{"formula": "WSTe", "case": "sheet, +1% biaxial strain in its plane", "xc": "PET-MAD-S 1.6+D3(BJ) (machine-learned potential)", "remark": "without LO-TO splitting", "maximum zone-center phonon frequency (no LO-TO splitting) [1/cm]": 376}
{"formula": "rhombohedral Ni6Fe11Er2", "sg": "R-3m, No. 166", "xc": "PBE", "unit-cell parameter a [Å]": 8.394, "unit-cell parameter c [Å]": 12.11}
{"formula": "tetragonal Ga6SrNa", "sg": "P4/mmm, No. 123", "xc": "LDA", "calculated bandgap energy [eV]": 0.00}
{"formula": "tetragonal ordered Na0.4Li0.6F", "sg": "I4/mmm, No. 139", "xc": "r2SCAN", "remark": "doubtful", "hole effective mass mh* harmonically averaged over directions [m₀]": 3.402}
{"formula": "tetragonal AgTi", "sg": "P4/nmm, No. 129", "xc": "PBE", "remark": "doubtful: it includes the strain energy of another functional's geometry", "formation energy from the elements [eV/atom]": -0.03, "experiment": "formation enthalpy -3.199 kJ/mol, or -0.01658 eV/atom (powder, direct synthesis calorimetry)"}
{"formula": "tetragonal Zn2Cu3S5", "sg": "I4/mmm, No. 139", "xc": "LDA", "volume [Å³/atom]": 14.4}
{"formula": "tetragonal CdAs2", "sg": "I4122, No. 98", "case": "+3% isotropic strain within the (001) plane", "xc": "PW91", "lowest optical-branch frequency at the BZ center (negative for an imaginary mode) [1/cm]": 48.77}
{"formula": "monoclinic Ni3CoGe2Si2", "sg": "Pm, No. 6", "xc": "PBE", "N(E) within ~0.2 eV of EF [states/eV per atom]": 0.305}
{"formula": "tetragonal Nb2Ta2HfN5", "sg": "I4/mmm, No. 139", "xc": "PBEsol+SOC", "N(E) within ~0.2 eV of EF [states/eV per atom]": 0.362}
{"formula": "cubic Al", "sg": "Fm-3m, No. 225", "xc": "PBE", "volume [Å³/atom]": 16.5, "experiment": "volume 16.41 Å³/atom (diffraction)"}
{"formula": "monoclinic CoMn7Na4O16", "sg": "P2/m, No. 10", "xc": "PBE+U", "maximum site-projected spin moment [μB]": 3.950}
{"formula": "rhombohedral ScKSTe", "sg": "R3m, No. 160", "case": "uniaxial [11-20] strain of +0.75%", "xc": "PBE", "unit-cell parameter a [Å]": 4.056, "unit-cell parameter c [Å]": 23.40, "calculated density [g/cm3]": 3.624, "avg. NN distance rNN [Å]": 2.867, "smallest first-neighbour distance of sulfur [Å]": 2.664, "longest S–neighbour distance in the first coordination sphere [Å]": 2.679}